First-principles data

* PbVNAs (space group P3m1, no. 156): LDA total magnetic moment per atom 0.22 μB/atom
* CsLiCoF4 (space group P4/mmm, no. 123), P = 3 GPa: r2SCAN+rVV10 total magnetic moment per atom 0.00 μB/atom
* Cu2HfVO4 (space group P4/mmm, no. 123), fixed Li2HfVO4 cell: LDA total magnetic moment per atom 0.27 μB/atom
* Pb2HfRuO6 (space group P4/mmm, no. 123), P = 5 GPa: PBE total magnetic moment per atom 0.16 μB/atom
* BaCaRu2O6 (space group Amm2, no. 38): AM05 total magnetic moment per atom 0.35 μB/atom
* MnFe3 (space group P4/mmm, no. 123): PW91 total magnetic moment per atom 1.85 μB/atom
* MgCo2O3 (space group P3m1, no. 156): PBE (remark: not the ground state) total magnetic moment per atom 0.99 μB/atom
* TiTaO4 (space group I-4m2, no. 119), under uniaxial strain of -1% in the [100] direction: PBE total magnetic moment per atom 0.13 μB/atom
* CrVO4 (space group Cmmm, no. 65): LDA total magnetic moment per atom 0.48 μB/atom
* FeCoPdNi (space group P4mm, no. 99): PBEsol total magnetic moment per atom 1.38 μB/atom; vs experiment: Fe0.25Co0.25Ni0.25Pd0.25 (alloy, Fm-3m): saturation moment per atom 1.478 μB (magnetization isotherm at 50 K)
* Li2VSe2 (space group P-4m2, no. 115), antiferromagnetic order between adjacent (110) planes: HSE06 total magnetic moment per atom 0.00 μB/atom
* FePS3 (space group C2/m, no. 12): rev-vdW-DF2 (remark: not the ground state) total magnetic moment per atom 0.00 μB/atom
* rhombohedral V2O3: r²SCAN total magnetic moment per atom 0.52 μB/atom
* NiClI, two-dimensional structure, +0.5% in-plane biaxial strain: PBEsol total magnetic moment per atom 0.67 μB/atom
* tetrataenite (NiFe), P4/mmm starting geometry: PW91 total magnetic moment per atom 1.63 μB/atom; vs experiment: Fe0.5Ni0.5 (alloy, Fm-3m): saturation moment per atom 1.69 μB (experimental value quoted from Swartzendruber et al.)
* Lu2TiAlO6 (space group I4/m, no. 87): PBEsol total magnetic moment per atom 0.09 μB/atom
* Pb2LaIrO6 (space group R-3, no. 148): PBEsol total magnetic moment per atom 0.15 μB/atom
* L10 CoPt: PBE total magnetic moment per atom 1.10 μB/atom; vs experiment: net moment 1.2 μB/atom
* CaY2CrO6 (space group R-3, no. 148), ε_biax = -3% in the (0001) plane, all other strains zero: BLYP total magnetic moment per atom 0.20 μB/atom
* MnI2 (space group C2/m), +1.6% uniaxial strain along [010]: LDA total magnetic moment per atom 0.00 μB/atom
* Fe2PtNi5 (space group P4/mmm, no. 123), under uniaxial strain of +0.5% in the [001] direction: PBEsol total magnetic moment per atom 1.17 μB/atom
* CrCoF2Cl2 (space group Cmmm, no. 65): PBEsol total magnetic moment per atom 0.17 μB/atom
* PtNi4 (space group R-3m), +1% biaxial strain in the (0001) plane: PBE total magnetic moment per atom 0.60 μB/atom
* CoAg (space group P-6m2): LDA total magnetic moment per atom 0.84 μB/atom